Q: What does DFT-HSE06 give for SrGa2Bi [P4/mmm]?
A: The lowest optical phonon at the zone centre (negative if imaginary) is -52.91 cm⁻¹.

Q: What does DD-RSH-CAM give for K4Cu4SeS3 [Imm2] (biaxial ε∥ = -1.2%, (010) plane)?
A: The calculated smallest direct gap is 2.032 eV.

Task: estimate the PET-OMat-S (machine-learned potential) result for L12 Pd3Sn [Pm-3m] (biaxial ε∥ = +3.6%, (001) plane).
Answer: lowest optical phonon at the zone centre (negative if imaginary) 74.43 cm⁻¹

Q: What does DFT-PBEsol give for TaZr2W2Mo [Amm2]?
A: The volume is 17.5 Å³/atom.

Q: What does rev-vdW-DF2 give for Mg3Al [Fmmm]?
A: The volume is 20.9 Å³/atom.

Task: estimate the TM result for scandium monotelluride [P63/mmc] (biaxial ε∥ = -0.8%, (0001) plane).
Answer: density of states within about 0.2 eV of the Fermi level 0.547 states/eV per atom, energy relative to the unstrained cell 0.663 meV/atom and mean in-plane stress, positive in tension -0.519 GPa

Q: What does DFT-r2SCAN give for Ti2TaNbCu8 [C2/m] (biaxial ε∥ = +2%, (010) plane) (remark: without LO-TO splitting)?
A: The top optical phonon is 307 cm-1.

Q: What does DFT-r2SCAN give for NaSe3 [Imm2]?
A: The lowest optical phonon at the zone centre (negative if imaginary) is 65.27 cm⁻¹.

Q: What does DFT-PBEsol give for Ga4As2BiP [I-4] (+0.8% biaxial strain in the (110) plane)?
A: The calculated band gap is 0.00 eV.

Q: What does DFT-r2SCAN give for aluminum (uniaxial [111] strain of -3.6%, laterally clamped)?
A: The phonon-limited resistivity at 300 K is 1.8 μΩ cm.
Experimentally, unstrained Al (Fm-3m) has a resistivity of 2.67 μΩ cm (bulk).

Q: What does DFT-PBEsol give for AgAl2AsSe2 [I-4m2]?
A: The elastic Debye temperature is 257.7 K.

Q: What does DFT-r2SCAN give for GeSi2C3 [P3m1]?
A: The energy of formation is -0.11 eV/atom.

Task: estimate the DFT (LDA) result for Sr2Ge4Sb3As [Cm] (remark: doubtful: it includes the strain energy of another functional's geometry).
Answer: energy of formation -0.34 eV/atom

Q: What does DFT-r2SCAN give for Li2HfZn2In [I4/mmm]?
A: The density of states within about 0.4 eV of the Fermi level is 0.395 states/eV per atom and the highest zone-centre vibration of the computed cell is 415.1 cm⁻¹.

Q: What does DFT-PBEsol give for RbHPo [Amm2]?
A: The volume is 32.6 Å³/atom.

Q: What does DFT-HSE06 give for Cs2MgH4 [I4/mmm] (+0.8% uniaxial strain along [100])?
A: The lowest optical phonon at the zone centre (negative if imaginary) is 60.27 cm⁻¹.

Q: What does DFT-PBEsol give for AuCuIn2Se4 [I-4]?
A: The energy of formation is -0.33 eV/atom.

Task: estimate the DFT-PBEsol result for CaZr2Pd2 [I4/mmm].
Answer: elastic constant C33 108.7 GPa, elastic constant C44 25.33 GPa, Drude plasma energy (mean over directions) 2.894 eV, Drude plasma energy (in the basal plane) 2.950 eV, Drude plasma energy (along c) 2.778 eV and resistivity times mean free path, ρλ (mean over directions) 24.03 10⁻¹⁶ Ω m²

Q: What does DFT-PBEsol give for SnGe4Se4Te [R3m]?
A: The lowest optical phonon at the zone centre (negative if imaginary) is 40.89 cm⁻¹.

Q: What does HSE12s+SOC give for HfCo2Si2 [I4/mmm]?
A: The density of states within about 0.2 eV of the Fermi level is 0.280 states/eV per atom.

Q: What does DFT-PBEsol give for AgAl7 [P2/m]?
A: The lowest optical phonon at the zone centre (negative if imaginary) is 71.40 cm⁻¹, the electron-phonon coupling constant λ is 0.442 and the electrons' mean free path at 300 K is 13.34 nm.

Task: estimate the DFT-r2SCAN result for KGaSnS4 [I-4] (-1.5% biaxial strain in the (001) plane) (remark: without LO-TO splitting).
Answer: top optical phonon 371 cm-1

Q: What does SCAN+rVV10 give for rock-salt MgSe [Fm-3m]?
A: The volume is 20.2 Å³/atom.

Q: What does DFT-PBEsol give for antifluorite Li2S [Fm-3m] (remark: without LO-TO splitting)?
A: The top optical phonon is 385 cm-1.
When it is measured, the highest zone-centre phonon is 373 cm⁻¹ (powder, Raman spectroscopy).